Computed values

InAlSb2 [P3m1], -2.25% biaxial strain in the (0001) plane, other dimensions held by r²SCAN+rVV10 → calculated lowest direct bandgap 1.021 eV
Al<sub>5</sub>PBi<sub>2</sub>Sb<sub>2</sub> [R3m, No. 160] by HISS → calculated lowest direct bandgap 0.788 eV
MgGeN<sub>2</sub> [R-3m, No. 166], -2% biaxial strain parallel to (10-10) by hybrid DFT (HSE06) → calculated lowest direct bandgap 4.510 eV; vs observed: MgGeN2 (Pna21): band gap = 4.28 eV (film, optical transmittance)
Ge4SnSSe4 [R3m], +2.25% uniaxial strain along [1-100], other dimensions held by hybrid DFT (HSE06) → calculated lowest direct bandgap 0.709 eV, strain-induced change in total energy 3.451 meV per atom, uniaxial tensile stress (negative in compression) 1.997 GPa
SiGe<sub>5</sub> [Imm2, No. 44] by hybrid DFT (HSE06) → calculated lowest direct bandgap 1.264 eV
ordered Ba<sub>0.5</sub>Sr<sub>0.5</sub>Te [R-3m, No. 166], uniaxial strain ∥ [11-20]: -1.5% by DFT (PBEsol) → calculated lowest direct bandgap 1.968 eV
4H-SiC [P63mc], at 7.5 GPa by hybrid DFT (HSE06) → calculated lowest direct bandgap 4.467 eV; vs observed: SiC (cubic, F-43m) at ambient pressure: smallest direct gap = 6.0 eV (300 K)
Na2TaBiO6 [R3], +1.6% biaxial strain in the (10-10) plane by DD-r²SCANH → calculated lowest direct bandgap 3.273 eV
MgHfIrTl [F-43m, No. 216] by WC → calculated lowest direct bandgap 0.905 eV
Ga<sub>2</sub>AlSb<sub>3</sub> [Cmc2<sub>1</sub>, No. 36] by revTPSS → calculated lowest direct bandgap 0.481 eV
BaSe3 [P-421m], at 1.5 GPa by hybrid DFT (HSE06) → calculated lowest direct bandgap 2.026 eV; vs observed: BaSe3 (P-421m) at ambient pressure: smallest direct gap = 1.7 eV (powder, optical absorption edge)
Cd<sub>5</sub>HgSe<sub>4</sub>Te<sub>2</sub> [P3m1, No. 156], uniaxial strain ∥ [11-20]: +1.5% by hybrid DFT (HSE06) → calculated lowest direct bandgap 0.512 eV, strain-induced change in total energy 0.921 meV per atom, uniaxial tensile stress (negative in compression) 0.631 GPa
CuSiAsO [R3m, No. 160] by hybrid DFT (HSE06) → calculated lowest direct bandgap 1.633 eV, directional harmonic mean hole mass ⟨1/m<sub>h</sub>*⟩⁻¹ 0.327 m_e
ZrTi<sub>2</sub>S<sub>2</sub>Se<sub>4</sub> [P3m1, No. 156], in the unit cell of ZrSn<sub>2</sub>S<sub>2</sub>Se<sub>4</sub> by HSE06+D3(BJ) → calculated lowest direct bandgap 0.732 eV
Mg4CdS5 [R3m] by PBE0+SOC → calculated lowest direct bandgap 4.006 eV
BeZn<sub>2</sub>S<sub>3</sub> [Imm2, No. 44], P = 6 GPa by DD-PBE0 → calculated lowest direct bandgap 4.515 eV
Na<sub>3</sub>Ba<sub>3</sub>P<sub>2</sub>Sb [P-62m, No. 189] by DD-RSH-CAM → calculated lowest direct bandgap 1.720 eV
BSF [R3m] by ωB97X → calculated lowest direct bandgap 11.18 eV
KLi<sub>5</sub>H<sub>4</sub>At<sub>2</sub> [C222, No. 21] by DFT (r2SCAN) → calculated lowest direct bandgap 3.939 eV
TeO<sub>3</sub> [R-3c, No. 167], +1.6% strain along [0001], no Poisson relaxation by TASK → calculated lowest direct bandgap 2.180 eV
In<sub>2</sub>GaAl<sub>2</sub>As<sub>5</sub> [I-4m2, No. 119] by DD-r²SCANH+SOC → calculated lowest direct bandgap 1.335 eV
Bi<sub>2</sub>ScAlO<sub>6</sub> [R3, No. 146], +1.5% biaxial strain parallel to (0001) by hybrid DFT (HSE06) → calculated lowest direct bandgap 4.190 eV
CsYTe<sub>2</sub> [R3m, No. 160] by hybrid DFT (HSE06) → calculated lowest direct bandgap 2.576 eV
CdZn2HgSeTe3 [Cm], +1% biaxial strain in the (001) plane by hybrid DFT (HSE06) → calculated lowest direct bandgap 1.137 eV, strain-induced change in total energy 0.999 meV per atom, mean in-plane stress σ<sub>∥</sub> (positive = tensile) 0.521 GPa